DFT results

When a thin film exposing the (001) face of SrTe (about 13 Å thick) is calculated with PW91, the ionization potential (IP) is 4.15 eV.

We ran PBEsol on FeCoNi in I4mm and found that its near-Fermi-level density of states (DOS, window half-width ≈ 0.4 eV) is 1.108 states/eV per atom, its electron spin polarization in an energy window around EF is -52.34 %, its isotropic shear modulus μ (Hill approximation) is 79.99 GPa, its E_Hill is 212.9 GPa, its elastic stiffness coefficient c11 is 354.4 GPa and its elastic stiffness coefficient c12 is 116.2 GPa. Measurements on FeCoNi (Fm-3m) find a shear modulus of 60 GPa (polycrystal) and a Young's modulus of 162 GPa (polycrystal).

When seifertite (SiO₂) in Pbcn is calculated with r2SCAN, the density is 4.346 g/cc, the average nearest-neighbor distance is 1.763 Å, the unit-cell edge length a is 4.072 Å, the unit-cell parameter b is 5.030 Å, the unit cell dimension c is 4.483 Å and the average distance from Si to its 6 nearest neighbors is 1.782 Å. When it is measured, the density is 4.3 g/cm³ (seifertite) and a = 4.099, b = 5.018, c = 4.547 Å (powder, on the paper's own axes).

When Mo is calculated with RPBE, the near-Fermi-level density of states (DOS, window half-width ≈ 0.2 eV) is 0.604 states/eV per atom and the Fermi-surface average of vF is 8.176 10⁵ m/s.

We ran PBEsol+D3(BJ)+SOC on SnSTe in P3m1 and found that its near-Fermi-level density of states (DOS, window half-width ≈ 0.2 eV) is 0.323 states/eV per atom.

We ran LDA on a neutral Pt antisite on the Ni site in PtNiAl₂ in I4/mmm (32-atom cell, from the pure elements) (remark: doubtful: it includes the strain energy of another functional's geometry) and found that its E_f is -0.58 eV.

When Co2Cu2Al in Imm2 is calculated with EAM (force field) (remark: doubtful: it relaxed to a cell whose proportions differ from the given one's by over 8%), the lowest Γ-point phonon frequency excluding acoustic modes (imaginary reported as negative) is 80.01 1/cm.

When Ti2V4TaNbSi8 in Amm2 is calculated with r2SCAN (remark: doubtful: it includes the strain energy of another functional's geometry), the enthalpy of formation is -0.33 eV atom⁻¹.

We ran PBEsol on the InScN₂(11-20) surface in P3m1 (3.5 Å film) and found that its ionization potential (IP) is 4.54 eV.

When the (0001) surface of corundum-type Ti2O3 in R-3c (9.3 Å film) is calculated with PBEsol (remark: doubtful: it includes the strain energy of another functional's geometry), the specific surface energy is 1.79 J/m^2.

When the (11-20) surface of Au2AgPd in P-6m2 (5.8 Å film) is calculated with MACE-MPA-0 (machine-learned potential), the specific surface energy is 1.01 J/m^2.

When a neutral vacant Te site (next to 3 W) in MoWTe₄ in P-6m2 (24-atom cell, from the pure elements) is calculated with PET-OMat-S (machine-learned potential) (remark: doubtful: it includes the strain energy of another functional's geometry), the E_f is 2.68 eV.

We ran LDA on the Li₄NH(001) surface in I4₁/a (4.9 Å film) and found that its ionization potential (IP) is 2.75 eV.

We ran PBEsol on SrPbSi₂O₆ in P4/mmm and found that its density is 7.391 g/cc, its average nearest-neighbor distance is 1.995 Å, its unit-cell edge length a is 5.214 Å, its unit cell dimension c is 3.694 Å and its average distance from Si to its 6 nearest neighbors is 1.845 Å.

We ran r2SCAN on SnPtS2Se2 in Pm (remark: doubtful: it includes the strain energy of another functional's geometry) and found that its enthalpy of formation is -0.45 eV atom⁻¹.

When the CrF₃(10-10) surface in R-3c (7.1 Å film) is calculated with PBEsol, the net spin moment is 0.75 μ_B/atom.

When Zn2SeTe in P2 is calculated with r2SCAN, the cell volume per atom is 23.2 Å3/atom.

We ran PET-MAD-S 1.6 (machine-learned potential) on a neutral As vacancy (next to 3 Al and 1 Ga) in GaAl2As3 in Imm2 (30-atom cell, from the pure elements) and found that its E_f is 4.03 eV.

We ran PBE on a neutral vacant Y site (site 1 of 2) in Sc₂Y₃AlN₆ in P2/m (24-atom cell, from the pure elements) and found that its E_f is 8.25 eV.

We ran r2SCAN on a two-dimensional (2D) nanosheet of FeS and found that its WF is 4.92 eV.

When the B1 TaC(001) surface (13.3 Å film) is calculated with r2SCAN (remark: doubtful: it includes the strain energy of another functional's geometry), the specific surface energy is 1.51 J/m^2. Experiment gives TaC (phase not stated) a mean surface energy of 1.29 J/m² (1373 K).

When a two-dimensional (2D) nanosheet of α-SnSe (2 layers) is calculated with HSE06@PBE, the calculated minimum direct band gap is 1.363 eV. In experiments on bulk SnSe (orthorhombic (GeS-type, Pnma)), the smallest direct gap is 1.07 eV (single crystal, 20 K, photoreflectance).

We ran r2SCAN+rVV10 on a neutral vacant Sb site in RbMnSb in P4/nmm (under -1.5% of biaxial strain in the (001) plane (on the ordered crystal's own axes), 24-atom cell) (remark: doubtful) and found that its total magnetic moment per cell is 0.333 μ_B and its highest spin magnetic moment among all atomic sites is 4.196 μ_B.

We ran PET-OMAD-S (machine-learned potential) on a two-dimensional (2D) nanosheet of BiSbSeTe₂ in R3m (1 layer) (remark: doubtful: it includes the strain energy of another functional's geometry) and found that its enthalpy of formation is -0.22 eV atom⁻¹.